DFT results

We ran r2SCAN on Cd4Zn4S7Se [P3m1, trigonal] and found that its hole mass (harmonic mean over directions) is 0.474 m_e.
We ran TPSS on In4PAs2Sb [P-4m2, tetragonal] and found that its volume is 30.0 Å³/atom.
When Ta4NiCo intermetallic [I422, tetragonal] (+1.5% uniaxial strain along [001]) is calculated with BEEF-vdW, the volume is 15.8 Å³/atom.
When CaHfP (calcium hafnium phosphide) [P4/nmm, tetragonal] is calculated with LDA, the density of states within about 0.2 eV of the Fermi level is 0.370 states/eV per atom.
We ran HSE06 on Ir5Ni intermetallic [P4/mmm, tetragonal] and found that its density of states within about 0.4 eV of the Fermi level is 0.688 states/eV per atom.
When Ti2WRh3 [P4/mmm] is calculated with PBEsol, the bulk modulus is 243 GPa.
We ran TM on B4N2PAs [R3m, rhombohedral] and found that its density of states within about 0.2 eV of the Fermi level is 0.035 states/eV per atom.
We ran HSE06 on BaPtGaSn2 intermetallic [I4mm, tetragonal] and found that its computed band gap is 0.00 eV.
When 3R-CuAlO2 (-2% biaxial strain in the (11-20) plane) is calculated with PET-MAD-S 1.6 (machine-learned potential), the volume is 9.6 Å³/atom. As measured, unstrained CuAlO2 (R-3m) has a volume of 10.04 Å³/atom (diffraction).
When Zr2TiRh3 intermetallic [P4/mmm, tetragonal] is calculated with HSE06 (remark: doubtful: it includes the strain energy of another functional's geometry), the formation energy is -0.91 eV/atom.
We ran r2SCAN on CuScTe2 (copper scandium telluride) [R3m, rhombohedral] and found that its density is 5.011 g/cm³, its mean distance to the nearest neighbour is 2.664 Å, its lattice constant a is 4.415 Å, its lattice constant c is 21.41 Å and its mean distance from the Sc site to its 4 nearest neighbours is 2.806 Å.
When Ba6NaCd2In3 [Immm] (-1% biaxial strain in the (010) plane) is calculated with r2SCAN, the lowest optical phonon at the zone centre (negative if imaginary) is 24.21 cm⁻¹.
When Ta8In intermetallic [I4/mmm, tetragonal] is calculated with PET-OMat-S (machine-learned potential), the shear modulus (Hill average) is 56.33 GPa, the Young's modulus (Hill average) is 152.0 GPa, the elastic constant C11 is 211.1 GPa, the elastic constant C12 is 155.1 GPa, the elastic constant C13 is 139.9 GPa and the elastic constant C33 is 220.6 GPa.
When ScTiInAl intermetallic [I4/mmm, tetragonal] is calculated with r2SCAN, the density is 5.047 g/cm³, the mean distance to the nearest neighbour is 2.937 Å, the lattice constant a is 4.244 Å, the lattice constant c is 17.15 Å and the mean distance from the Ti site to its 12 nearest neighbours is 3.012 Å.
When Tl4AgBr3I2 [C2/m, monoclinic] is calculated with r2SCAN, the volume is 36.7 Å³/atom.
We ran MS-PBEl on Mo2TiSi3 (molybdenum titanium silicide) [Amm2, orthorhombic] (+1.5% uniaxial strain along [010]) and found that its volume is 14.4 Å³/atom.
We ran LDA on RbICl2 [R-3m] and found that its mean electronic relative permittivity is 3.435, its long-wavelength refractive index (mean over directions) is 1.853 and its birefringence (extraordinary less ordinary index) is 0.497.
We ran r2SCAN on CaMgNb2B8 (calcium magnesium niobium boride) [Immm, orthorhombic] and found that its density of states within about 0.4 eV of the Fermi level is 0.203 states/eV per atom.
We ran DD-PBE0 on CsRbLi2Zn2S4 [C2, monoclinic] and found that its computed band gap is 4.46 eV.
When Zn2Sn2SSe2Te [Pmm2, orthorhombic] is calculated with r2SCAN, the density is 6.045 g/cm³, the mean distance to the nearest neighbour is 2.788 Å, the lattice constant a is 3.998 Å, the lattice constant b is 5.899 Å, the lattice constant c is 7.988 Å and the mean distance from the Zn site to its 6 nearest neighbours is 2.868 Å.
We ran r2SCAN on PdNiIn2 intermetallic [Fm-3m, cubic] and found that its density of states within about 0.2 eV of the Fermi level is 0.377 states/eV per atom and its mean Fermi velocity is 9.269 10⁵ m/s.
We ran r2SCAN+D3(BJ) on SbO2At [Cmcm] (+2% biaxial strain in the (001) plane) and found that its lattice constant a is 3.904 Å, its lattice constant b is 21.55 Å, its lattice constant c is 3.954 Å, its density is 7.265 g/cm³, its mean distance to the nearest neighbour is 2.315 Å and its shortest distance from Sb to its first shell of neighbours is 1.974 Å.
When Mn2P (manganese phosphide) [I4/mcm, tetragonal] is calculated with PBEsol, the formation energy is -0.42 eV/atom.
When CuAl2-type CuIn2 [I4/mcm, tetragonal] is calculated with PET-OMat-S (machine-learned potential), the lowest optical phonon at the zone centre (negative if imaginary) is 53.30 cm⁻¹.
We ran PBEsol on CaNiAu intermetallic [Imma, orthorhombic] and found that its volume is 17.5 Å³/atom.
When In4Al2N5As [P3m1] is calculated with PET-MAD-S 1.6 (machine-learned potential), the volume is 15.6 Å³/atom.
We ran SCAN+rVV10 on alpha-ZrCr2 and found that its volume is 14.7 Å³/atom. In the lab, it shows a volume of 15.65 Å³/atom (diffraction).
We ran HSE06 on SrP2O6 [P-31m] (remark: doubtful: it includes the strain energy of another functional's geometry) and found that its formation energy is -2.48 eV/atom. Measurements on SrP2O6 (phase not stated) find a formation enthalpy of -587.5 kcal/mol (derived from vapour pressure data, Knudsen effusion).
We ran HSE06 on Zn5S3SeTe [Imm2] and found that its lowest optical phonon at the zone centre (negative if imaginary) is 50.42 cm⁻¹.
We ran r2SCAN on Co2Ni2GePb [P4mm] and found that its formation energy is 0.26 eV/atom.
When Nb3B2 (niobium boride) [P4/mbm, tetragonal] is calculated with PBEsol, the lowest optical phonon at the zone centre (negative if imaginary) is 191.1 cm⁻¹.
When PdNb2Te6 (palladium niobium telluride) [C2/m, monoclinic] is calculated with r2SCAN+SOC, the computed band gap is 0.00 eV.